According to hybrid DFT (HSE06), ZrSnSeS2 (No. 62) has a computed smallest direct gap of 1.24 eV.
According to DFT (r2SCAN), Tc3Ru (P63/mmc) has a density of 11.70 g/cc, a decomposition energy (negative if stable) of -20 meV atom⁻¹, a cohesive energy of the solid of 6.32 eV per atom and a DOS at E_F of 0.89 per eV per atom.
At the r2SCAN+rVV10 level, Cu3BrCl2 (P42/mmc) shows a magnetization M of 0.00 μ_B/atom.
According to r2SCAN+D4, Si3Br7 (No. 148) has a magnetization M of 0.00 μ_B/atom.
In experiments on MnO2 (P42/mnm), the volume is 9.25 Å³/atom (diffraction). According to DFT (r2SCAN), pyrolusite (MnO2) has a volume of 9.2 A^3/atom.
At the r2SCAN+rVV10 level, MnCoSi2 (No. 4) shows a density of 6.39 g/cc, a decomposition energy (negative if stable) of 43 meV atom⁻¹, a cohesive energy of the solid of 4.92 eV per atom and a DOS at E_F of 0.30 per eV per atom.
According to DFT (r2SCAN), TiZn3Ga2 (No. 123) has an incompressibility of 107 GPa.
As measured, Co2TiSi (Fm-3m) has a saturation moment per atom of 0.4725 μB (polycrystal, 2 K, SQUID-VSM saturation magnetization). According to DFT (r2SCAN), Co2TiSi (No. 225) has a maximum local magnetic moment of 1.17 μ_B, a magnetization of 0.50 T, a magnitude of the spin polarization at the Fermi level of 100 % and an E(lowest non-FM order) − E(FM) of 144 meV per magnetic atom.
According to DFT (r2SCAN), HfMn2 (No. 194) (element: H) has a computed energy gap E_g of the hydrogen-filled host of 0.00 eV.
At the DFT (r2SCAN) level, Cs3CoF5 (No. 215) shows a volume of 25.2 A^3/atom.
According to r2SCAN+rVV10, SrCr2O3 (No. 65) has a computed bandgap energy of 1.32 eV.
According to hybrid DFT (HSE06), PbYO2Br (No. 107) has a computed smallest direct gap of 4.07 eV.
At the r2SCAN+rVV10 level, KNi2BiTe (No. 107) (remark: the magnetic order is undecided) shows a magnetization M of 0.22 μ_B/atom.
At the DFT-PBE level, ZnBeS2 (No. 92) shows a volume of 17.9 A^3/atom.
Experiment gives VO(PO4) (phase not stated) a formation enthalpy of -1658.5 kJ/mol (298 K). According to r2SCAN+U, beta-VO(PO4) has a heat of formation of -2.40 eV per atom.
According to DFT (r2SCAN), LiNi2Si2 (No. 164) has a volume of 11.9 A^3/atom.
According to DFT (r2SCAN), ErMgF5 (No. 71) has a heat of formation of -4.19 eV per atom.
At the DFT-PBE level, Li2MnH5 (Cmcm) shows a density of 2.22 g/cc, a decomposition energy (negative if stable) of 8 meV atom⁻¹, a cohesive energy of the solid of 2.52 eV per atom and a DOS at E_F of 0.14 per eV per atom.
At the r2SCAN+rVV10 level, Mo3Te3Br (No. 148) shows a heat of formation of -0.38 eV per atom.
Measurements on FeVO4 (Cmcm) find a volume of 11.86 Å³/atom (diffraction). According to r2SCAN+U, FeVO4 (No. 109) has a volume of 10.1 A^3/atom.
At the G0W0 with spin-orbit coupling level, double perovskite Sr2LuTaO6 shows a computed bandgap energy of 5.78 eV.
According to DFT-PBE, MgZr2H6 (No. 166) has a density of 4.34 g/cc, a decomposition energy (negative if stable) of -22 meV atom⁻¹, a cohesive energy of the solid of 3.52 eV per atom and a DOS at E_F of 0.14 per eV per atom.
At the r2SCAN+U (U by linear response) level, CdFeS2 (No. 115) (element: Fe) shows an E_g (r2SCAN with its own linear-response U, no V) of 2.14 eV.
At the r2SCAN+rVV10 level, MnFeGaSe4 (No. 82) shows a volume of 24.1 A^3/atom.